Calculated properties

[r²SCAN+rVV10] MgCd2Te3 [Imm2]: atomic volume = 34.2 Å3/atom
[DFT (r2SCAN)] UZr5C6 [C2/m]: atomic volume = 13.5 Å3/atom
[DFT (PBEsol)] Ta2Ru3Pd3 [Pmmm]: atomic volume = 14.5 Å3/atom
[HSEsol] Ba2ZnTeO6 [R-3m]: atomic volume = 13.7 Å3/atom
[r²SCAN+U] Mg30NbVO32 [P4/mmm]: atomic volume = 9.4 Å3/atom
[DFT (r2SCAN)] CaFeTeO6 [P312]: atomic volume = 12.3 Å3/atom
[DFT (r2SCAN)] La2ZnFeO6 [C2/m]: atomic volume = 12.0 Å3/atom
[DFT (r2SCAN)] Co2MnSn [Fm-3m]: atomic volume = 13.2 Å3/atom; vs experimental value: volume 13.57 Å³/atom (diffraction)
[DFT (r2SCAN)] MoPd7 [I4/mmm]: atomic volume = 14.9 Å3/atom
[r²SCAN+rVV10] Li3HoP2 [P-3m1]: atomic volume = 15.8 Å3/atom
[r²SCAN+rVV10] AlB2-type YSi2: atomic volume = 18.9 Å3/atom; vs experimental value: volume 17.71 Å³/atom (diffraction)
[DFT (PBEsol)] MgNi3Si2 [P63/mmc]: atomic volume = 12.2 Å3/atom
[DFT (r2SCAN)] Ga4As3N [P-43m]: atomic volume = 19.4 Å3/atom
[r²SCAN+rVV10] enargite-type Cu3PS4: atomic volume = 16.9 Å3/atom; vs experimental value: volume 17.52 Å³/atom (diffraction)
[B3LYP] Ba3Hf2O7 [I4/mmm]: atomic volume = 16.3 Å3/atom
[rev-vdW-DF2] BaGaGe [P63/mmc]: atomic volume = 27.8 Å3/atom
[DFT (r2SCAN)] Li8CaCd4 [I4/mmm]: atomic volume = 21.0 Å3/atom
[hybrid DFT (HSE06)] Cu6TaNbS8 [P-4m2]: atomic volume = 21.6 Å3/atom
[DFT (r2SCAN)] SrAl12O19 [P63mc]: atomic volume = 9.2 Å3/atom
[DFT (r2SCAN)] Na2Pd3Sn5 [Cmc21]: atomic volume = 21.7 Å3/atom
[DFT (r2SCAN)] SrPo [Fm-3m]: atomic volume = 40.3 Å3/atom; vs experimental value: volume 39.23 Å³/atom (diffraction)
[DFT (r2SCAN)] SrNdGaO4 [I4mm]: atomic volume = 13.0 Å3/atom
[DFT (r2SCAN)] BaAg4Ge2 [R-3m]: atomic volume = 22.2 Å3/atom
[DFT (r2SCAN)] LaRhGa4 [Cmcm]: atomic volume = 19.1 Å3/atom
[rev-vdW-DF2] LiAuS [Fddd]: atomic volume = 18.9 Å3/atom; vs experimental value: volume 18.69 Å³/atom (153 K, diffraction)
[DFT (r2SCAN)] LiPN2 [I-42d]: atomic volume = 9.3 Å3/atom; vs experimental value: volume 9.31 Å³/atom (diffraction)
[DFT (r2SCAN)] LuMn6Sn6 [P6/mmm]: atomic volume = 19.0 Å3/atom
[HSEsol] GeTe3 [P21/c]: atomic volume = 34.4 Å3/atom
[DFT (r2SCAN)] Cu6CdFe2Sn3S12 [I-4]: atomic volume = 20.2 Å3/atom
[r²SCAN+rVV10] CuHg2BS4 [I-4]: atomic volume = 19.0 Å3/atom
[HSE06+D3] MgSn(BO3)2 [R-3]: atomic volume = 9.4 Å3/atom; vs experimental value: volume 9.55 Å³/atom (diffraction)
[r²SCAN+rVV10] Na2Ga2GeS6 [Fdd2]: atomic volume = 23.2 Å3/atom; vs experimental value: volume 23.31 Å³/atom (293 K, diffraction)